Simulation summary

K1 Nb1 Nd2 O6 in C2/m, at T = 300 K by r2SCAN => 50% thermal conductivity accumulation frequency 55 cm^-1, 90% thermal conductivity accumulation frequency 160 cm^-1
Nb1 O6 Sr1 V1 in P3 by r2SCAN => static relative permittivity 20.9
Ag1 Ga1 Mg2 S4 in I4̄2m by r2SCAN => vibrational free energy at 50 K 41 meV/atom, vibrational free energy at 100 K 37 meV/atom, vibrational free energy at 200 K 21 meV/atom, vibrational free energy at 298 K -5 meV/atom, vibrational free energy at 600 K -126 meV/atom, vibrational free energy at 1000 K -345 meV/atom
Ca2BeSi2O7 in P-421m by r2SCAN => pressure coefficient of the highest-frequency mode 4.3 cm-1/GPa, γi of the highest-frequency mode 0.50, min. Grüneisen γ (modes ≥ 50 cm-1) 0.19, B0 118 GPa
Cs2CdCr4O14·2H2O in P-1 by r2SCAN => hole Fröhlich parameter αh 10.5, average LO phonon energy 31 meV
Ag1 Se3 Sr1 Y1 in P2₁/m by r2SCAN+rVV10 => RMS atomic displacement (Y, a axis, 298 K) 0.092 Å, √⟨u_b²⟩ of Y at 298 K 0.083 Å, root mean square atomic displacement (Y, ∥ c, 298 K) 0.096 Å, RMS atomic displacement (Se, a axis, 298 K) 0.102 Å, √⟨u_b²⟩ of Se at 298 K 0.093 Å, root mean square atomic displacement (Se, ∥ c, 298 K) 0.096 Å
Cr1 Fe1 Mg1 O4 in P4₁22 by r2SCAN+U => one-dimensional rms displacement of Mg atoms at 298 K 0.068 Å, one-dimensional rms displacement of Fe atoms at 298 K 0.060 Å, one-dimensional rms displacement of Cr atoms at 298 K 0.055 Å, one-dimensional rms displacement of O atoms at 298 K 0.067 Å
Ag3 Nb1 S2 Se2 in Cmm2, at T = 300 K by r2SCAN+rVV10 => median mean free path Λ of thermal energy carriers 63 nm, thermal-conductivity-weighted median phonon group velocity 1.5 km/s, median phonon lifetime (heat-carrying modes) 31 ps
Au2 Si2 Yb1 in I4/mmm by r2SCAN => ΔEf -0.55 eV per atom
As4 Si2 Sr3 in C2/c by r2SCAN+rVV10 (remark: without LO-TO splitting) => top zone-centre optical mode 475 cm^-1
Cd1 O1 Pr1 Sb1 in P4/nmm by r2SCAN => one-dimensional root-mean-square displacement of oxygen at 0 K 5.8 pm, one-dimensional root-mean-square displacement of oxygen at 300 K 9.2 pm, one-dimensional root-mean-square displacement of cadmium at 0 K 4.5 pm, one-dimensional root-mean-square displacement of cadmium at 300 K 12.4 pm, one-dimensional root-mean-square displacement of antimony at 0 K 4.1 pm, one-dimensional root-mean-square displacement of antimony at 300 K 10.9 pm
Eu1 Li1 O8 S2 in P4̄n2 by r2SCAN (remark: has imaginary modes; without LO-TO splitting) => top zone-centre optical mode 1214 cm^-1
TmNiBi in F-43m by r2SCAN => first moment of the normalized thulium partial phonon density of states 110 cm^-1, first moment of the normalized nickel partial phonon density of states 160 cm^-1, first moment of the normalized bismuth partial phonon density of states 103 cm^-1
Cd1 Mg6 O8 Zn1 in P4/mmm, at T = 600 K by r2SCAN => single-grain lattice thermal conductivity κl (a axis, 100 nm grain) 3.9 W/(m K), b-axis lattice thermal conductivity of a single 100 nm grain 3.9 W/(m K), single-grain lattice thermal conductivity κl (c axis, 100 nm grain) 3.6 W/(m K)
Mo1 S4 W1 in P6̄m2 by r2SCAN (remark: signs depend on the cell's orientation) => NLO coefficient d22 -10.1 pm/V
Ba3 O9 Pt2 Sr1 in P3̄m1 by r2SCAN (remark: has imaginary modes; without LO-TO splitting) => top zone-centre optical mode 757 cm^-1
Ba6 F26 Zn7 in C2/m by r2SCAN => mean atomic volume 14.1 A^3/atom; vs experiment: volume 14.16 Å³/atom (diffraction)
Ba1 O7 Si2 Zr1 in P2₁/c, at T = 300 K by r2SCAN => phonon frequency below which 50% of the heat is carried for a grain size of 100 nm 59 cm^-1, phonon frequency below which 90% of the heat is carried for a grain size of 100 nm 224 cm^-1
Ge1 Mn1 O5 Y1 in P1̄, at T = 300 K by r2SCAN+U => 50% thermal conductivity accumulation frequency 66 cm^-1, 90% thermal conductivity accumulation frequency 288 cm^-1
alpha-CaGe₂, hole transport by r2SCAN + spin-orbit coupling (remark: The undoped crystal's own electrons and holes change the coefficient by 10 μV/K or more up to 10²⁰ per cm³ at 300 K, up to 10²⁰ at 600 K and up to 10²⁰ at 900 K, and the second set's often at heavier doping and lower temperature too. Those values, of which some even have their sign reversed, hang on the overlap, and on giving electrons and holes the same relaxation time. r2SCAN can close a real gap. HSE06 gives these bands no gap) => S (900 K, doping 1e+18 cm⁻³) -78 uV/K, S (900 K, doping 1e+19 cm⁻³) -77 uV/K, S (900 K, doping 1e+20 cm⁻³) -66 uV/K, S (900 K, doping 1e+21 cm⁻³) 29 uV/K
Ge5 S1 Te4 in Imm2, hole transport by HSE06 + spin-orbit coupling => maximum PF/τ at 300 K with a Seebeck coefficient of at least 100 μV/K in magnitude 6.8 ×10¹⁰ W/(m K² s), maximum PF/τ at 600 K with a Seebeck coefficient of at least 100 μV/K in magnitude 45 ×10¹⁰ W/(m K² s)
Ba1 Cu1 Se3 Y1 in Cmcm, Cu 2p core level, reference: copper, in space group 225 by r2SCAN => core-electron binding energy (CEBE) measured from the VB top 932.33 eV, BE shift -0.37 eV, initial-state shift -1.41 eV, screening contribution to the core-level shift 1.04 eV
Cd1 Hg4 S5 in P3m1 by r2SCAN + spin-orbit coupling (remark: The undoped crystal's own electrons and holes change the coefficient by 10 μV/K or more up to 10¹⁹ per cm³ at 300 K, up to 10²⁰ at 600 K and up to 10²⁰ at 900 K, and the second set's often at heavier doping and lower temperature too. Those values, of which some even have their sign reversed, hang on the gap, and on giving electrons and holes the same relaxation time. r2SCAN usually makes a gap too narrow. HSE06 gives these bands a gap of 0.64 eV) => intrinsic electrical conductivity in the a direction divided by the relaxation time at 300 K 0.26 ×10¹⁸ per Ω m s, intrinsic electrical conductivity in the a direction divided by the relaxation time at 600 K 1.0 ×10¹⁸ per Ω m s, intrinsic electrical conductivity in the a direction divided by the relaxation time at 900 K 2.1 ×10¹⁸ per Ω m s
As2 Ca1 Sr2 in Ibam, hole transport by HSE06 + spin-orbit coupling => S (900 K, doping 1e+18 cm⁻³) 673 uV/K, S (900 K, doping 1e+19 cm⁻³) 475 uV/K, S (900 K, doping 1e+20 cm⁻³) 284 uV/K, S (900 K, doping 1e+21 cm⁻³) 122 uV/K
C1 Sc2 in P3̄m1 by r2SCAN => linear strain along a (%) per 1% increase in volume 0.27, Δc/c (%) per 1% ΔV/V 0.45
Bi4Te3Se3 in R3m by r2SCAN+rVV10 => closest Bi–Se contact distance 2.88 Å, closest Bi–Te contact distance 3.03 Å
Zr2N in P42/mnm by r2SCAN => Eliashberg coupling constant λ 0.41, relative contribution of the three lowest phonon branches to λ 21 %, Tc 0.52 K, superconducting Tc from anisotropic theory 0.84 K, Tc (McMillan) 0.62 K, Tc (Allen-Dynes) 0.63 K
B4 H16 Na1 Y1 in Cmcm by r2SCAN => closest B–H contact distance 1.20 Å, closest Na–H contact distance 2.27 Å, closest Y–H contact distance 2.29 Å
Nd2Pt2O7 in Fd-3m, holes by HSE06 => S (600 K, doping 1e+18 cm⁻³) 771 uV/K, S (600 K, doping 1e+19 cm⁻³) 572 uV/K, S (600 K, doping 1e+20 cm⁻³) 374 uV/K, S (600 K, doping 1e+21 cm⁻³) 178 uV/K
Mg1 Sc1 Se4 Y1 in Imma, at T = 600 K by r2SCAN+rVV10 => phonon frequency below which 50% of the heat is carried for a grain size of 100 nm 46 cm^-1, phonon frequency below which 90% of the heat is carried for a grain size of 100 nm 132 cm^-1
cinnabar (HgS) in P3₂21 by r2SCAN+rVV10 => first moment of the normalized mercury partial phonon density of states 70 cm^-1, first moment of the normalized sulfur partial phonon density of states 238 cm^-1
Mo2 O8 Ta1 in Cm by r2SCAN+U and HSE06 => 46 component of the elastic stiffness tensor in Voigt notation 1.5 GPa